Computed values

NiAgIn2 (space group P21/m), on the lattice of NiAgSn2 by DFT-HSE06 => calculated VBM–CBM gap 0.0 eV
2H-WTe2 (space group P6_3/mmc), -0.75% uniaxial deformation along [11-20] by DFT-HSE06 => calculated VBM–CBM gap 1.2 eV; vs experiment: WTe2 (1T' monolayer, Pmn21): band gap = 0.06 eV (monolayer, film, doped, ARPES)
hexagonal SrO (space group P6_3/mmc) by DFT-HSE06 => calculated VBM–CBM gap 4.0 eV; vs experiment: SrO (Fm-3m): band gap = 5.8 eV
rhombohedral Ga2B2N3Sb (space group R3m) by rev-vdW-DF2 => calculated VBM–CBM gap 0.0 eV